Calculated properties

rVV10 gives hexagonal GaNi$_{3}$Te$_{2}$ [P6$_{3}$/mmc, #194] a volume of 19 Å³/atom.
DFT-HSE06 predicts that the (101) surface of V4CrIr5 [P4/mmm] (10.7 Å film) has a calculated band gap of 0.0 eV.
DFT-PBEsol gives the neutral Zn vacancy (next to 4 S) in rhombohedral ZnCd$_{2}$S$_{2}$Se [R3, #146] (48-atom simulation cell, with respect to the elemental phases) a defect formation energy of 3.7 eV.
DFT-PBEsol gives a Co dopant on a Ru site (14-fold site) in tetragonal Al$_{2}$RhRu$_{2}$Nb [P4mm, #99] (substituted fraction x = 1/8) a substitution energy of 0.5 eV.
WC gives a slab model of the (010) surface of ZnBeS$_{2}$ (approximately 12 Å in thickness, {10-10}-oriented with respect to the parent hexagonal axes) an ionization energy of 6.0 eV.
DFT-HSE06 predicts that a Ta dopant on a Mg site (4-fold site) in orthorhombic Mg$_{2}$SiO$_{4}$ [Cmc2$_{1}$, #36] (substituted fraction x = 1/12) has a lattice constant a of 2.832 Å, a lattice constant b of 9.421 Å, a lattice constant c of 9.329 Å, a mean distance from the doped site to its 4 nearest neighbours of 2.190 Å and a change in volume per atom of 2.817 %.
DFT-r2SCAN gives an As dopant on a N site (site 3 of 4) in monoclinic Ga$_{3}$N$_{2}$P [Cm, #8] (substituted fraction x = 1/12) a calculated widest gap near the Fermi level of 0.569 eV and a calculated gap between filled and empty levels of 0.569 eV.
DFT-PBEsol predicts that monoclinic PdFe$_{3}$Mn$_{2}$ [C2/m, #12] (remark: doubtful; without LO-TO splitting) has a top optical phonon of 264 cm-1.
DFT-r2SCAN gives trigonal Y$_{2}$SSeH$_{2}$ [P-3m1, #164] a calculated smallest direct gap of 2.422 eV.
optPBE-vdW gives the (110) surface of MgSc3Ru2 [P4/mmm] (6.8 Å film) (remark: doubtful: it includes the strain energy of another functional's geometry) a surface energy of 1.6 J/m2.
DFT-HSE06 gives Cs3RbTl2Cl10 [Pmm2] a mean distance from Rb to its 10 nearest neighbours of 3.737 Å.
HISS gives a sheet of Te2Se (remark: doubtful) an electron affinity of 4.9 eV.
HSE06+D3(BJ) predicts that As substituting for Se (site 5 of 6) in TaW3S2Se6 [Pm] (1 in 12) has a substitution energy of 1.7 eV.
DFT-HSE06 gives a (110)-oriented tetragonal Si$_{2}$C surface [I4$_{1}$/amd, #141] (t$_{film}$ = 8.0 Å) (remark: doubtful: it includes the strain energy of another functional's geometry) a surface energy of 2.1 J/m2.
DFT-r2SCAN gives a (010)-oriented orthorhombic PtNbGe surface [Pnma, #62] (t$_{film}$ = 9.8 Å) a density of states within about 0.2 eV of the Fermi level of 0.662 states/eV per atom.
BEEF-vdW predicts that the (010) surface of K2Cd3SnP4 [Cm] (8.6 Å film) has a calculated band gap of 0.6 eV.
DFT-r2SCAN gives an Au dopant on a Ti site (15-fold site) in Mn5Si3-type Ti$_{5}$Si$_{3}$ (substituted fraction x = 1/20) a density of states within about 0.4 eV of the Fermi level of 0.648 states/eV per atom.
r2SCAN+SOC predicts that a SrRbCl3(100) slab [Pnma, orthorhombic] (7.9 Å slab) has a calculated band gap of 5.4 eV.
DFT-HSE06 predicts that the (100) surface of Zr3GaO [Cmcm] (5.2 Å film) has a work function of 3.3 eV.
DFT-PBEsol predicts that an Au dopant on a Ti site in monoclinic AlTi$_{3}$C [C2/m, #12] (substituted fraction x = 1/21) has a substitution energy of 2.1 eV.
DFT-PBEsol gives Hf3PTe3 [P21/m] a volume of 24 Å³/atom.
PBEsol+DMFT gives orthorhombic ZnMn$_{4}$MgSe$_{6}$ [Amm2, #38] a largest lasting moment of a d shell in the paramagnet of 4.824 μB and a largest instantaneous moment of a d shell of 4.842 μB.
DFT-PBEsol predicts that cubic SrRuO3 [Pm-3m] (remark: doubtful) has a volume of 12 Å³/atom. When SrRuO3 (Pnma) is measured, the volume is 12.08 Å³/atom (diffraction).
r2SCAN-L predicts that the (100) surface of PdF4 [Fdd2] (11.5 Å film) has an ionization energy of 8.6 eV.
DFT-r2SCAN predicts that a Co dopant on a Pd site in cubic PdSrP [P2$_{1}$3, #198] (substituted fraction x = 1/8) has a substitution energy of 1.0 eV.
DFT-r2SCAN gives the (110) surface of TlAuI6 [C2/m] (12.9 Å film) a mean distance to the nearest neighbour of 2.830 Å, a distance between the film's outermost nuclei of 12.58 Å and a shortest distance between two atoms of 2.571 Å.
DFT-r2SCAN gives a (100)-oriented tetragonal RhLa$_{3}$Se$_{2}$ surface [I4/mmm, #139] (t$_{film}$ = 8.5 Å) (remark: doubtful) a density of states within about 0.2 eV of the Fermi level of 0.645 states/eV per atom.
DFT-HSE06 gives an As dopant on a Se site (site 1 of 3) in monoclinic Hg$_{4}$Cd$_{2}$S$_{3}$Se$_{3}$ [Cm, #8] (As doping level: 16.7%) a calculated gap between filled and empty levels of 0.000 eV.
OFR2 predicts that a Cr dopant on a Nb site in tetragonal NbTa$_{2}$Sb [P4$_{2}$/mmc, #131] (substituted fraction x = 1/8) (remark: doubtful: it includes the strain energy of another functional's geometry) has a substitution energy of 1.1 eV.
DFT-r2SCAN predicts that the (11-20) surface of CsKZn2As2 [P-3m1] (10.5 Å film) has an electron affinity of 2.3 eV.
DFT-r2SCAN gives Pb5SnS6 [P2/m] a lattice constant a of 7.289 Å, a lattice constant b of 4.207 Å, a lattice constant c of 10.31 Å, a density of 7.079 g/cm³, a mean distance to the nearest neighbour of 2.960 Å and a β of the conventional cell of 90.03 °.
SG4 gives tetragonal BiMoTi$_{2}$ [P4/mmm, #123] a density of states within about 0.4 eV of the Fermi level of 0.762 states/eV per atom.